Calculated properties

When PtNiSi2 in P21 is calculated with TPSS, the volume per atom is 13.5 Å³/atom.
We ran DFT-PBE on orthorhombic In3AsSb2 in Imm2 and found that its volume per atom is 33.7 Å³/atom.
We ran DFT-PBE on ZrTiSe4 in P-4m2 and found that its volume per atom is 23.4 Å³/atom. Experimentally, ZrTiSe4 (P2/m) has a volume of 23.13 Å³/atom (diffraction).
We ran DFT-PBEsol on monoclinic IrPtSi2 in P21/m (+1% biaxial strain in the (010) plane) and found that its volume per atom is 14.7 Å³/atom.
We ran DFT-PBEsol on hexagonal IrCu in P-6m2 and found that its volume per atom is 13.0 Å³/atom.
We ran DFT (LDA) on TaNbO5 in Pm (-1% uniaxial strain along [001]) and found that its volume per atom is 13.3 Å³/atom.
We ran DFT-PBEsol on cubic W4GaSe8 in F-43m and found that its volume per atom is 19.9 Å³/atom.
We ran DFT-PBEsol on Li2MgPb in P63/mmc (+2.4% biaxial strain in the (10-10) plane) and found that its volume per atom is 23.0 Å³/atom. Experiment gives unstrained Li2MgPb (Fm-3m) a volume of 19.49 Å³/atom (diffraction).
We ran DFT-PBE on orthorhombic TiSnS4 in Imma and found that its volume per atom is 22.5 Å³/atom.
We ran DFT-PBE on trigonal Ti2CN in P3m1 (+1.2% uniaxial strain along [0001]) and found that its volume per atom is 10.0 Å³/atom.
When trigonal MgSnPbBr6 in P312 (at 6 GPa) is calculated with DFT-PBEsol, the volume per atom is 27.2 Å³/atom.
We ran PET-OMAD-S (machine-learned potential) on rhombohedral CsNaCl2 in R-3m (+1.5% biaxial strain in the (0001) plane) and found that its volume per atom is 30.8 Å³/atom.
When rhombohedral Cs2PbCl3I3 in R3m is calculated with DFT-PBE, the volume per atom is 43.7 Å³/atom.
When trigonal Ta2W2CN3 in P3m1 is calculated with MACE-MPA-0 (machine-learned potential), the volume per atom is 10.4 Å³/atom.
We ran DFT (r2SCAN) on GaSc3O6 in R3 (+1% biaxial strain in the (0001) plane) and found that its volume per atom is 11.4 Å³/atom.
We ran PBE+D3(BJ) on trigonal Mo4S6SeTe in P3m1 and found that its volume per atom is 18.3 Å³/atom.